Calculated properties

V [Im-3m, no. 229], under biaxial strain of +2% in the (111) plane, other dimensions fixed | MACE-MPA-0 (machine-learned potential) | E<sub>strained</sub> − E<sub>unstrained</sub>: 11.30 meV atom⁻¹ | average of the two in-plane principal stresses (tension taken as positive): 6.429 GPa
thortveitite-type Sc<sub>2</sub>Ge<sub>2</sub>O<sub>7</sub>, at 9 gigapascals | r2SCAN50 | calculated smallest direct gap: 10.10 eV | median optical excitation energy: 15.02 eV
C<sub>10</sub>H<sub>14</sub>MgN<sub>4</sub>O<sub>8</sub> [P-1, no. 2], +0.75% equibiaxial strain in (001) | rVV10 | cell volume per atom: 9.4 Å³/atom [observed: unstrained C10H14MgN4O8 (P-1): volume 9.69 Å³/atom (293 K, diffraction)]
MnPt3 [P63/mmc], on the lattice of MnFe3 | GGA-PBEsol | bulk elastic modulus: 1202 GPa
CaMnIrGe<sub>2</sub> [I-4m2, no. 119] | SevenNet-l3i5 (machine-learned potential) | VRH shear modulus G: 31.54 GPa | modulus of elasticity (Hill average): 83.75 GPa | C11: 123.9 GPa | C12: 56.91 GPa | C13: 62.48 GPa | C33: 117.8 GPa
anatase HfO2 [I41/amd] | GGA-PBEsol | cell volume per atom: 13.8 Å³/atom [observed: HfO2 (P21/c): volume 11.53 Å³/atom (diffraction)]
SiS<sub>2</sub> [Pa-3, no. 205] | rVV10 | cell volume per atom: 16.4 Å³/atom [observed: SiS2 (I-42d): volume 21.34 Å³/atom (diffraction)]
LiAg<sub>2</sub>TaSe<sub>4</sub> [I-4, no. 82], uniaxially strained by -1.5% along [100] | GGA-PBEsol (remark: doubtful) | electron effective mass m*: 0.76 m₀
XA-type Fe<sub>2</sub>CoSi, under biaxial strain of +3% in the (001) plane, other dimensions fixed | GAM | magnetization M: 1.54 μB/atom [observed: unstrained Fe2CoSi (inverse Heusler Xa (Hg2CuTi type), F-43m): saturation moment per atom 1.248 μB]
P4S9 [P21/c], -2% uniaxial strain along [100] | r2SCAN+D4 (remark: doubtful) | direction-averaged hole mass m<sub>h</sub> (harmonic mean): 2.364 m₀
Ti<sub>4</sub>RhCu [Cmmm, no. 65] | GGA-PBEsol | cell volume per atom: 14.9 Å³/atom
Ca<sub>2</sub>Pb<sub>3</sub>O<sub>8</sub> [C2/m, no. 12] | TPSS | calculated smallest direct gap: 1.752 eV
AgCu<sub>4</sub>S<sub>4</sub> [P-3m1, no. 164] | PET-OMat-S (machine-learned potential) | VRH shear modulus G: 14.08 GPa | modulus of elasticity (Hill average): 39.88 GPa | C11: 135.4 GPa | C12: 91.76 GPa | C13: 43.91 GPa | C33: 108.4 GPa
AuCuS [Cmcm, no. 63] | HSE03 | calculated smallest direct gap: 1.119 eV
PtCo<sub>3</sub>Al<sub>4</sub> [P4/mmm, no. 123] | WC | electronic density of states near the Fermi level (within about 0.2 eV): 0.338 states/eV per atom
Ni2In-type CaH<sub>2</sub> [P6<sub>3</sub>/mmc, no. 194], starting from the Cmcm structure | HSE | calculated smallest direct gap: 3.479 eV | median optical excitation energy: 6.628 eV | total energy with respect to the P63/mmc structure: 0.00 meV atom⁻¹